r2SCAN meta-GGA run on tetragonal As2CuIn3Se2 (space group P-4m2, tetragonal), neutral antisite copper on the arsenic sublattice, 32-atom cell, chemical potentials of the pure elements finished: formation enthalpy = 2.8 eV
DFT-LDA run on tetragonal B2CRh2Y(100) (space group I4/mmm, tetragonal), slab thickness = 9.4 Å finished: work function Φ = 4.6 eV
TM run on trigonal Ga8S3Se4Te (space group P3m1, trigonal), lead substitutional on gallium (site 1 of 8), sublattice concentration 1/24 finished: calculated energy of the lowest unoccupied state relative to the highest occupied state = 0.000 eV
GAM run on BaZn2Al5 (space group Immm), (100) surface, 6.3 Å film (remark: doubtful) finished: DOS near EF (about ±0.2 eV) = 0.440 states/eV per atom
r2SCAN+D3(BJ) run on orthorhombic Ga2SSe (space group Imm2, orthorhombic) (remark: doubtful) finished: conduction-band effective mass = 0.48 m_e
GGA-PBEsol run on orthorhombic BeGeN2(010) (space group Pna2_1, orthorhombic), slab thickness = 11.8 Å finished: calculated bandgap = 2.6 eV; vs experiment: bulk BeGeN2 (Pmc21): band gap 4.9 eV (powder, diffuse reflectance)
r2SCAN meta-GGA run on KCuS (space group Pnma), Cd substituting for Cu, 1 in 8 finished: substitutional energy = 1.3 eV
SevenNet-0 (machine-learned potential) run on hexagonal AlNiYb(10-10) (space group P-62m, hexagonal), slab thickness = 11.4 Å finished: surface energy per unit area = 0.9 J/m2
GGA-PBEsol run on In5Al2As4Sb3 (space group Cm), neutral Al vacancy (next to 3 As and 1 Sb), 28-atom cell, from the pure elements (remark: doubtful: it relaxed to a cell whose proportions differ from the given one's by over 8%) finished: formation enthalpy = 2.7 eV
PET-OMat-S (machine-learned potential) run on rhombohedral GeP3Te4Y8 (space group R-3m, rhombohedral), iodine substitutional on tellurium (site 1 of 2), sublattice concentration 1/8 finished: substitutional energy = 0.9 eV
r2SCAN meta-GGA run on tetragonal InMg2PtSr (space group I4mm, tetragonal) finished: unit cell dimension a = 4.422 Å, lattice parameter c = 12.66 Å
PBEsol+DMFT run on orthorhombic Ge2NiSr (space group Cmcm, orthorhombic) finished: long-time d-shell moment in the paramagnet (maximum over sites) = 0.045 μB, largest instantaneous d-shell magnetic moment = 0.975 μB, mass enhancement factor = 1.127
GGA-PBEsol run on SrScAgSSe2 (space group Cmcm) (remark: without LO-TO splitting) finished: highest Γ-point phonon frequency = 288 1/cm
HSE06 hybrid DFT run on monoclinic Mo4Ta2TiW2(100) (space group C2/m, monoclinic), slab thickness = 12.8 Å finished: work function Φ = 4.3 eV
r2SCAN+rVV10 run on orthorhombic Co6ScTi5 (space group Immm, orthorhombic), neutral antisite scandium on the cobalt sublattice (next to 6 Co, 1 Sc and 7 Ti), 24-atom cell, chemical potentials of the pure elements finished: formation enthalpy = 3.0 eV
r2SCAN meta-GGA run on monoclinic Te3Ti2 (space group C2/m, monoclinic) finished: average volume per atom = 25 A^3/atom
r2SCAN meta-GGA run on BaPdZn2 (space group R3m), Hg substituting for Zn (site 2 of 2), 1 in 16 finished: DOS near EF (about ±0.4 eV) = 0.507 states/eV per atom
GGA-PBEsol run on Ag4Zn3 (space group I4/mmm) finished: DOS near EF (about ±0.2 eV) = 0.259 states/eV per atom
r2SCAN meta-GGA run on monoclinic Co5V (space group C2/m, monoclinic) (remark: doubtful) finished: DOS near EF (about ±0.4 eV) = 0.858 states/eV per atom, spin polarization P close to the Fermi level = -52.00 %, largest atomic spin magnetic moment = 1.772 μB
rVV10 run on monoclinic Mo4S4Se6W (space group Cm, monoclinic), ultrathin sheet, 1L nanosheet finished: conduction-band effective mass = 0.52 m_e
HSE06 hybrid DFT run on orthorhombic MoSi2Ta3(110) (space group Fmm2, orthorhombic), slab thickness = 8.7 Å finished: DOS near EF (about ±0.2 eV) = 0.395 states/eV per atom
HSE06 hybrid DFT run on orthorhombic Co3Cu3Pt2 (space group C222, orthorhombic) (remark: doubtful: the cell isn't fully relaxed) finished: average volume per atom = 13 A^3/atom
r2SCAN meta-GGA run on chalcopyrite Sb2SnZn, phosphorus substitutional on zinc, sublattice concentration 1/8 finished: mean dopant-site bond length (CN = 4) = 2.621 Å
GGA-PBEsol run on rhombohedral CInSc2 (space group R-3m, rhombohedral), zinc substitutional on indium, sublattice concentration 1/7 finished: DOS near EF (about ±0.4 eV) = 0.571 states/eV per atom
HSE06 hybrid DFT run on monoclinic Al3As4In4P3 (space group Cm, monoclinic), germanium substitutional on aluminum (site 2 of 3), sublattice concentration 1/9 (remark: doubtful) finished: calculated widest band gap in the vicinity of the Fermi level = 0.227 eV, net magnetic moment of the simulation cell (spin only) = 0.500 μB, largest atomic spin magnetic moment = 0.064 μB
SG4 run on Pd7In (space group I4/mmm), (100) surface, 7.8 Å film (remark: doubtful: it includes the strain energy of another functional's geometry) finished: surface energy per unit area = 1.8 J/m2
r2SCAN meta-GGA run on tetragonal MoTa(100) (space group P4/nmm, tetragonal), slab thickness = 4.8 Å finished: surface energy per unit area = 3.4 J/m2
GGA-PBEsol run on triclinic Ge2SSe3Y6 (space group P-1, triclinic), neutral yttrium-site vacancy (next to 2 Ge, 1 S and 3 Se), 36-atom cell, chemical potentials of the pure elements (remark: doubtful) finished: formation enthalpy = 3.4 eV
HSE06 hybrid DFT run on La2MgP2, thin (100)-oriented layer, roughly 12 angstroms thick, using the ordered phase's crystallographic axes, outermost lanthanum atoms replaced by scandium finished: calculated bandgap = 0.0 eV
r2SCAN meta-GGA run on monoclinic Cu2GeS3 finished: formation energy per atom = -0.4 eV atom⁻¹; vs experiment: formation enthalpy -213.7 kJ/mol, or -0.3691 eV/atom (298 K, EMF with Cu4RbCl3I2 solid electrolyte)
r2SCAN meta-GGA run on triclinic Ga3PtY4 (space group P1, triclinic), neutral platinum self-interstitial, 32-atom supercell finished: largest displacement of a host atom = 0.267 Å
HSE12s run on Hf4FeSi (space group P4/mcc), (101) surface, 8.2 Å film finished: calculated bandgap = 0.0 eV